When BLu2 (Fm-3m, no. 225) is calculated with optB86b-vdW+U+SOC, the mean density of states in a window of roughly ±0.2 eV centred on EF is 0.782 states/eV per atom. We ran DFT-PBEsol on AlAu3Zn2 (Cmmm, no. 65) (P = 2.5 GPa) and found that its mean density of states in a window of roughly ±0.2 eV centred on EF is 0.213 states/eV per atom. We ran DFT (LDA) on CNNbTi (I-4m2, no. 119) and found that its mean density of states in a window of roughly ±0.2 eV centred on EF is 0.376 states/eV per atom. We ran DFT-r2SCAN on SeTa2 (P4/nmm, no. 129) and found that its mean density of states in a window of roughly ±0.2 eV centred on EF is 0.603 states/eV per atom. We ran DFT-r2SCAN on VPd2Au (P4/mmm) (+1.5% uniaxial strain along [100], other dimensions held) and found that its mean density of states in a window of roughly ±0.2 eV centred on EF is 0.845 states/eV per atom, its mean magnitude of the group velocity on the Fermi surface is 4.231 10⁵ m/s, its E_strain is 3.247 meV atom⁻¹ and its uniaxial tensile stress (negative in compression) is 4.289 GPa. We ran DFT-r2SCAN on C2N2Nb3Zr (P4/mmm, no. 123) and found that its mean density of states in a window of roughly ±0.2 eV centred on EF is 0.376 states/eV per atom. We ran r²SCAN+rVV10 on AuSn2 (R-3m) and found that its mean density of states in a window of roughly ±0.2 eV centred on EF is 0.373 states/eV per atom, its mean magnitude of the group velocity on the Fermi surface is 10.55 10⁵ m/s, its orientationally averaged unscreened plasma frequency is 7.416 eV, its bare in-plane plasma frequency ωp,ab is 7.913 eV, its Drude plasma frequency for light polarized along c is 6.304 eV and its (ρλ)_avg over directions is 11.19 10⁻¹⁶ Ω m². We ran DFT-PBEsol on GaOSc3 (Pm-3m, no. 221) and found that its mean density of states in a window of roughly ±0.2 eV centred on EF is 0.577 states/eV per atom, its shear modulus (VRH average) is 74.97 GPa, its polycrystalline Young's modulus (Hill) is 184.6 GPa, its elastic stiffness constant C11 is 224.4 GPa, its elastic stiffness constant C12 is 59.32 GPa and its elastic stiffness constant C44 is 70.31 GPa. We ran DFT-r2SCAN on Pt8Ta (I4/mmm, no. 139) and found that its mean density of states in a window of roughly ±0.2 eV centred on EF is 0.827 states/eV per atom. We ran r²SCAN+rVV10 on InSb2ScTe6 (R3m, no. 160) (in the unit cell of ScBiSb2Te6) and found that its mean density of states in a window of roughly ±0.2 eV centred on EF is 0.137 states/eV per atom. We ran AM05 on GePd5 (C2/m, no. 12) (in the unit cell of Ni5Ge) and found that its mean density of states in a window of roughly ±0.2 eV centred on EF is 0.586 states/eV per atom. When B2 CoGa (Pm-3m, no. 221) (ε_biax = +3% in the (111) plane) is calculated with DFT-HSE06, the mean density of states in a window of roughly ±0.2 eV centred on EF is 0.292 states/eV per atom, the mean magnitude of the group velocity on the Fermi surface is 3.809 10⁵ m/s, the E_strain is 23.73 meV atom⁻¹ and the mean in-plane stress σ∥ (positive = tensile) is 10.50 GPa. We ran HISS on CaGa3Al (I4mm) (on the lattice of BaGa3Al) and found that its mean density of states in a window of roughly ±0.2 eV centred on EF is 0.198 states/eV per atom. We ran DFT-PBEsol on CuO4Sr2Zn (P4/mmm, no. 123) (ε_biax = +1% in the (001) plane) and found that its mean density of states in a window of roughly ±0.2 eV centred on EF is 0.089 states/eV per atom, its E_strain is 2.048 meV atom⁻¹ and its mean in-plane stress σ∥ (positive = tensile) is 2.064 GPa. In the lab, unstrained AlCo2Ta (Fm-3m) shows an ordered moment of 0.75 μB (for Co). When L21 AlCo2Ta (uniaxial strain ∥ [110]: -0.75%) is calculated with WC, the mean density of states in a window of roughly ±0.2 eV centred on EF is 0.445 states/eV per atom, the mean magnitude of the group velocity on the Fermi surface is 2.869 10⁵ m/s, the spin polarisation near the Fermi level is 17.41 % and the maximum atom-resolved spin moment is 1.009 Bohr magnetons. We ran AM05 on InZn (I41/amd) (on the lattice of InSn) and found that its mean density of states in a window of roughly ±0.2 eV centred on EF is 0.484 states/eV per atom and its mean magnitude of the group velocity on the Fermi surface is 12.15 10⁵ m/s. When AuGa2La (R-3m, no. 166) (ε_biax = -1.5% in the (0001) plane) is calculated with DFT-r2SCAN, the mean density of states in a window of roughly ±0.2 eV centred on EF is 0.443 states/eV per atom, the mean magnitude of the group velocity on the Fermi surface is 6.106 10⁵ m/s, the E_strain is 5.440 meV atom⁻¹ and the mean in-plane stress σ∥ (positive = tensile) is -2.733 GPa. We ran rev-vdW-DF2 on CSi6Sn3 (Imm2, no. 44) (ε_biax = +3% in the (001) plane) and found that its mean density of states in a window of roughly ±0.2 eV centred on EF is 0.168 states/eV per atom, its E_strain is 15.42 meV atom⁻¹ and its mean in-plane stress σ∥ (positive = tensile) is 3.466 GPa. When CuLaNiSc (Amm2, no. 38) (in the unit cell of LaYNiCu) is calculated with DFT-PBEsol, the mean density of states in a window of roughly ±0.2 eV centred on EF is 0.925 states/eV per atom, the orientationally averaged unscreened plasma frequency is 3.507 eV and the (ρλ)_avg over directions is 13.86 10⁻¹⁶ Ω m². We ran DFT-PBEsol on Nb2AuC (R-3m) (+1.5% biaxial strain in the (10-10) plane) and found that its mean density of states in a window of roughly ±0.2 eV centred on EF is 0.491 states/eV per atom, its mean magnitude of the group velocity on the Fermi surface is 4.808 10⁵ m/s, its E_strain is 7.182 meV atom⁻¹ and its mean in-plane stress σ∥ (positive = tensile) is 5.307 GPa. We ran DFT (LDA) on Au2B (P63/mmc, no. 194) and found that its mean density of states in a window of roughly ±0.2 eV centred on EF is 0.324 states/eV per atom. We ran DFT-PBEsol on SrHg2In2 (I4/mmm) (on the lattice of SrHg2Al2) and found that its mean density of states in a window of roughly ±0.2 eV centred on EF is 0.320 states/eV per atom. When Ag2AlPd2 (I4/mmm, no. 139) is calculated with DFT-HSE06, the mean density of states in a window of roughly ±0.2 eV centred on EF is 0.210 states/eV per atom. We ran rev-vdW-DF2 on HgSe2Sn2Te (P3m1, no. 156) and found that its mean density of states in a window of roughly ±0.2 eV centred on EF is 0.286 states/eV per atom. We ran DFT-r2SCAN on AlFeMnMo (P4mm, no. 99) (ε_biax = +3.6% in the (100) plane) and found that its mean density of states in a window of roughly ±0.2 eV centred on EF is 0.367 states/eV per atom, its mean magnitude of the group velocity on the Fermi surface is 2.910 10⁵ m/s, its E_strain is 41.87 meV atom⁻¹ and its mean in-plane stress σ∥ (positive = tensile) is 14.41 GPa. We ran DFT-HSE06 on CaZn2Al2 (P4/nmm) (remark: doubtful) and found that its mean density of states in a window of roughly ±0.2 eV centred on EF is 0.291 states/eV per atom. We ran WC on ordered CdSe0.6Te0.4 (Immm, no. 71) and found that its mean density of states in a window of roughly ±0.2 eV centred on EF is 0.259 states/eV per atom. We ran DFT-PBEsol on ZrSi2-type Ge2Hf (ε_biax = -4.5% in the (010) plane) and found that its mean density of states in a window of roughly ±0.2 eV centred on EF is 0.301 states/eV per atom, its E_strain is 60.12 meV atom⁻¹ and its mean in-plane stress σ∥ (positive = tensile) is -13.26 GPa. When B2MoW2 (P4/mbm, no. 127) is calculated with MS1, the mean density of states in a window of roughly ±0.2 eV centred on EF is 0.404 states/eV per atom. We ran TPSS on Sc3Si (Pm-3m, no. 221) and found that its mean density of states in a window of roughly ±0.2 eV centred on EF is 1.606 states/eV per atom and its mean magnitude of the group velocity on the Fermi surface is 2.261 10⁵ m/s. We ran DFT (LDA) on Ir3Pd (R-3m) and found that its mean density of states in a window of roughly ±0.2 eV centred on EF is 1.069 states/eV per atom and its mean magnitude of the group velocity on the Fermi surface is 4.934 10⁵ m/s. When YTiRh2 (P4/mmm) is calculated with PBEsol+SOC, the mean density of states in a window of roughly ±0.2 eV centred on EF is 0.865 states/eV per atom.